W (space group Im-3m) / DFT-PBE / electronic DOS in a window of about ±0.2 eV centered on the Fermi energy 0.444 states/eV per atom / average band velocity magnitude at EF 8.226 10⁵ m/s
Ir3O8 (space group No. 65) / MACE-MPA-0 (machine-learned potential) (remark: without LO-TO splitting) / top zone-centre optical mode 783 1/cm
VWSe2Te2 (space group No. 187) / DFT-PBE / largest local magnetic moment (spin contribution) 1.126 μB
Si3Ge5 (space group No. 215) / SCAN / V/N 21.7 Å3/atom
γ-CuI, -2.25% equibiaxial strain in (111), other strain components zero / DFT-PBEsol / effective mass of electrons 0.15 mₑ [experiment: unstrained CuI (F-43m): electron mass 0.3 m_e (from emission band temperature shift, exciton-electron collision emission)]
BiSb (space group No. 160), +1.5% (11-20) biaxial strain / DFT-PBEsol / E_strain 3.239 meV per atom / average of the two in-plane principal stresses (tension taken as positive) 1.070 GPa
WReS2Se2 (space group No. 187) / r2SCAN+D3(BJ) / formation energy from the elements -0.50 eV atom⁻¹
BiSbSe2Te (space group No. 160) / PET-OMat-S+D3(BJ) (machine-learned potential) / minimum optical phonon frequency ω_min at the Γ point (imaginary modes negative) 48.68 1/cm
K2PdC2 (space group No. 164) / GW (G₀W₀@PBE) / computed lowest direct bandgap 2.142 eV [experiment: smallest direct gap 2.55 eV (powder, diffuse reflectance)]
LaZnAsO (space group No. 129), at p = 4 GPa / DFT-PBEsol / V/N 17.5 Å3/atom
MoCrO6 (space group Amm2), -0.75% biaxial strain in the (001) plane / DFT-PBEsol / computed lowest direct bandgap 2.006 eV
Mo4SSe7 (space group No. 8), +0.8% (100) biaxial strain / GFN1-xTB (tight binding) (remark: doubtful: it relaxed to a cell whose proportions differ from the given one's by over 8%) / computed lowest direct bandgap 1.013 eV
CoPtNi6 (space group No. 123) / DFT-PBE / net magnetic moment μ 0.75 μB/atom
InGaPSb (space group No. 17) / DFT-r2SCAN / formation energy from the elements -0.26 eV atom⁻¹
GeCO4 (space group No. 5) / HSEsol / computed band gap 4.46 eV
MgZnO2 (space group Pm), -1% biaxial strain in the (001) plane / PET-OMat-S (machine-learned potential) / V/N 9.8 Å3/atom
BaAgVF7 (space group No. 5) / PBE+U / formation energy from the elements -3.03 eV atom⁻¹
SnC7 (space group No. 215) / GW (G₀W₀@PBE) / computed band gap 2.42 eV
InFe2GaO6 (space group No. 164), treated as non-magnetic / DFT-PBEsol / length of lattice vector a 3.152 Å / unit-cell parameter c 11.94 Å / ρ 6.342 g/cm³ / ⟨dNN⟩ 1.923 Å
Hf3Zr (space group No. 25) / PET-OMat-S (machine-learned potential) / minimum optical phonon frequency ω_min at the Γ point (imaginary modes negative) 68.65 1/cm
PbBi2Te4, two-dimensional crystal / DFT-r2SCAN / ionization potential 5.65 eV
Ga4SeS3, two-dimensional crystal / DFT-r2SCAN / length of lattice vector a 3.645 Å / unit-cell edge length b 6.305 Å / ⟨dNN⟩ 2.353 Å / thickness excluding van der Waals radii 4.701 Å / shortest S–neighbor distance in the first coordination shell 2.327 Å / longest S–neighbour distance in the first coordination sphere 2.350 Å
RbKH2 (space group No. 123) / TPSS / effective mass of electrons 0.54 mₑ
Pd8In3Sn (space group P-6m2), at 4 GPa / CHGNet 0.3.0 (machine-learned potential) / V/N 16.6 Å3/atom